First-principles data

According to DFT-r2SCAN, Hf2AlC MAX phase [P6_3/mmc] has a mean atomic volume of 16.5 Å³ per atom.
According to DFT-r2SCAN, CsTlTe [P21/m] has a K_0 of 14 GPa.
At the DFT-r2SCAN level, monoclinic Pd4Pt2SnSi2 [Pm] shows a K_0 of 184 GPa.
According to DFT-r2SCAN, monoclinic KSi2P3 [C2/c] has a mean atomic volume of 22.6 Å³ per atom. Measurements on it find a volume of 22.44 Å³/atom (296 K, diffraction).